DFT-PBEsol predicts that α-quartz beryllium fluoride (remark: doubtful) has a lattice constant a of 4.744 Å. Measurements on it find a = 4.739, c = 5.188 Å (single crystal, 100 K, single-crystal X-ray diffraction).
DFT-PBEsol gives rocksalt lead telluride a lattice constant a of 6.435 Å, a density of 8.347 g/cm³, a mean distance to the nearest neighbour of 3.217 Å and a mean distance from Te to its 6 nearest neighbours of 3.217 Å. In experiments on PbTe (Fm-3m), a = 6.452 Å (cubic, 298 K) and the density is 8.16 g/cm³ (altaite, 293 K).